DFT results

crystal & space group & system & experimental value & method & remark & result \\
\hline
rock salt titanium carbide & - & - & a = 4.327 Å (fcc, X-ray diffraction) & r2SCAN-L & - & unit-cell parameter a 4.328 Å \\
cubic Laves phase Ni$_{2}$Sc & - & - & - & optB88-vdW & - & Sc spin magnetic moment m$_{s}$ 0.00 μ_B; Ni spin magnetic moment m$_{s}$ 0.00 μ_B \\
szomolnokite (FeSO$_{4}$·H$_{2}$O) & C2/c & - & formation enthalpy -297.3 kcal/mol for FeSO4(H2O) (szomolnokite) & DFT (PBE) & - & ΔH$_{f}$ -1.16 eV/atom \\
barite-type lead sulfate & - & - & formation enthalpy -219.5 kcal/mol (single crystal, 298 K) & r2SCAN+rVV10, corrected for spin-orbit coupling & - & ΔH$_{f}$ -1.58 eV/atom \\
Ir$_{3}$La & R-3m & - & a = 5.32, c = 26.34 Å (rhombohedral PuNi3 type, hexagonal setting, diffraction) & hybrid DFT (HSE06) & - & unit-cell parameter a 5.371 Å; lattice parameter c 26.376 Å \\
pyrite-type osmium disulfide & Pa-3 & - & formation enthalpy -34.9 kcal/mol (298 K) & BEEF-vdW & - & ΔH$_{f}$ -0.30 eV/atom \\
Tl2Hg3Se4 & C2/c & - & - & BEEF-vdW & - & unit-cell parameter a 12.771 Å; unit cell dimension b 7.060 Å; lattice parameter c 14.491 Å; unit-cell angle β 113.24 degrees \\
α-VIr & Cmmm & - & - & r2SCAN-L & - & V spin magnetic moment m$_{s}$ 0.00 μ_B \\
alpha-Sr3(PO4)2 & R-3m & - & volume 12.76 Å³/atom (300 K, diffraction) & vdW-DF-cx & - & cell volume per atom 12.7 A^3/atom \\
xenotime erbium phosphate & - & - & highest zone-centre phonon 1060 cm⁻¹ (single crystal, 295 K, polarised Raman scattering) & r2SCAN+D4 & without LO-TO splitting & maximum zone-center phonon frequency (no LO-TO splitting) 1072 1/cm \\
manganese niobate & Pbcn & - & - & PBE+D3 & D3 may have made this false & Mn spin magnetic moment m$_{s}$ 3.98 μ_B \\
ZrW2O8 & P213 & on the r2SCAN structure & band gap 4.0 eV (powder) & LC-ωPBE & - & computed E$_{g}$ (direct) 10.82 eV \\
europium iron garnet & Ia-3d & - & - & B3LYP & - & ΔH$_{f}$ -2.38 eV/atom \\
Ba2YbTaO6 & Fm-3m & - & - & revPBE & in its own antiferromagnetic order & total magnetic moment per atom 0.00 Bohr magnetons per atom \\
C1b MnPtSn & - & - & ordered moment 3.52 μB (cubic half-Heusler, for Mn, 2 K, powder neutron diffraction) & DFT (PBEsol) & - & Mn spin magnetic moment m$_{s}$ 3.60 μ_B \\
orthorhombic chromium monoboride & - & - & - & RPBE & - & total magnetic moment per atom 0.00 Bohr magnetons per atom \\
nickel sulfate & Cmcm & - & - & revPBE+D3 & D3 may have made this false & computed VBM–CBM gap 1.29 eV \\
Ir3Ge7-type molybdenum antimonide & - & - & - & RPBE & - & cell volume per atom 23.0 A^3/atom \\
rock salt lead telluride & - & - & bulk modulus 40.1 GPa & DFT (r2SCAN) & - & bulk modulus 42 GPa \\
Ba$_{2}$InTe$_{5}$Y & Cmc2$_{1}$ & - & volume 35.49 Å³/atom (153 K, diffraction) & optB86b-vdW & - & cell volume per atom 35.8 A^3/atom \\
Ba$_{3}$Gd$_{2}$P$_{4}$S$_{16}$ & Pbcn & r²SCAN-relaxed geometry & - & PBE0 & - & computed VBM–CBM gap 4.12 eV \\
α-MnMoO4 & C2/m & - & - & BEEF-vdW & - & Mn spin magnetic moment m$_{s}$ 4.10 μ_B \\
FeO$_{4}$V$_{2}$ & Fd-3m & - & - & revPBE+D3 & D3 may have made this false & ΔH$_{f}$ -1.84 eV/atom \\
cubic perovskite barium zirconate & - & r²SCAN-relaxed geometry & band gap 5.02 eV (powder, diffuse reflectance) & DD-r2SCANH with spin-orbit coupling & - & computed VBM–CBM gap 5.57 eV \\